DFT results

Crystal & Space group & Case & Method & Remark & Result & experiment \\
\hline
CrFe3 & Pmmn, orthorhombic & - & MACE-MPA-0 (machine-learned potential) & - & arithmetic mean of the Voigt and Reuss shear moduli 66.65 GPa; E_Hill 166.2 GPa; Poisson's ratio (Hill) 0.247; polycrystalline P-wave velocity 4.857 km s⁻¹; polycrystalline transverse sound velocity 2.816 km s⁻¹; Debye characteristic temperature from elastic data 420.3 K & - \\
Zn2Ga2S2Se3 & P-3m1, trigonal & - & HSE06+D3(BJ) & - & ΔEf -0.76 eV atom⁻¹ & - \\
Ti3Ru2Cu & I4/mmm & I4/mmm order with 56% unlike pairs & WC & doubtful: it includes the strain energy of another functional's geometry & total-energy difference E − E(ordered P4/mmm) 15.34 meV/atom & - \\
CaPt2ZnSi & P4/nmm, tetragonal & - & HSE06 & - & ΔEf -0.96 eV atom⁻¹ & - \\
Ni3Ga & Fm-3m, cubic & - & OFR2 & - & theoretical energy band gap 0.00 eV & Ni3Ga (Cu3Au type, Pm-3m): band gap = 0 eV (a metal, no gap) \\
AuZn5 & P-62m & - & RPA@r²SCAN & - & relative energy E_rel (reference: Cmmm structure) -49.68 meV/atom & - \\
Gd2PtAl4Si2 & I4/mmm, tetragonal & - & MS-B86bl & - & electronic density of states near the Fermi level (within about 0.2 eV) 0.368 states/eV per atom; spin polarisation in the vicinity of the Fermi level -9.05 %; maximum local spin moment 6.897 μ_B & - \\
MnS & P4_2/mnm, tetragonal & P = 10 GPa & r²SCANh & - & maximum local spin moment 3.717 μ_B & MnS (Fm-3m) at ambient pressure: ordered moment = 4.54 μB (for Mn, at 4.2 K, by neutron diffraction) \\
V2O5 & P-1, triclinic & - & rev-vdW-DF2 & doubtful & electron band mass 2.60 m_e & - \\
Rh10TiGe5 & Pm, monoclinic & - & r2SCAN & - & average distance from the Ti site to its 6 nearest neighbors 2.631 Å & - \\
YCo2Ge2 & I4/mmm, tetragonal & - & PET-OMat-S (machine-learned potential) & without LO-TO splitting & top zone-centre optical mode 293 cm⁻¹ & - \\
Sc2MnVO6 & R3, rhombohedral & - & r²SCAN+rVV10 & - & magnetization M 0.60 Bohr magnetons per atom & - \\
KBa2O6Br & R-3, rhombohedral & using the KBa2O6I cell parameters & HSE06 & - & average nearest-neighbor distance 2.076 Å; average distance from the Br site to its 6 nearest neighbors 1.796 Å & - \\
Cu4P3S4 & P-1, triclinic & - & B1WC & - & theoretical energy band gap 2.02 eV & - \\
V2CoNiSi2 & P-4m2, tetragonal & biaxial ε∥ = +1%, (001) plane & PBEsol & - & theoretical energy band gap 0.00 eV & - \\
PbV2O6 & P-31m, trigonal & - & r2SCAN & - & volume 12.7 Å^3/atom & - \\
Pt2Fe5Pd & Imm2, orthorhombic & - & PBEsol & - & theoretical energy band gap 0.00 eV & - \\
Sr2Al2Te5 & P-3m1, trigonal & - & r2SCAN & doubtful: it includes the strain energy of another functional's geometry & ΔEf -1.10 eV atom⁻¹ & - \\
ordered BaZn0.5Cd0.5 & Imm2, orthorhombic & - & r²SCAN+SOC & doubtful: it includes the strain energy of another functional's geometry & ΔEf -0.20 eV atom⁻¹ & - \\
MgCd3Hf4N8 & C2, monoclinic & using the MgZn3Hf4N8 cell parameters & PBEsol & - & electron band mass 0.47 m_e & - \\
Cu2CoS3 & Pmmn, orthorhombic & - & HSE06 & - & theoretical energy band gap 0.00 eV & - \\
AuSi4Sb2 & C2/m & - & HSE03+SOC & - & theoretical energy band gap 0.00 eV & - \\
ordered AlI0.5Br0.5 & C2/m, monoclinic & using the Ga2IBr cell parameters & r²SCAN+D3(BJ) & - & electron band mass 0.58 m_e & - \\
C4F6 & R-3m, rhombohedral & P = 6 GPa & r²SCANh & - & theoretical Eg (direct) 7.178 eV & - \\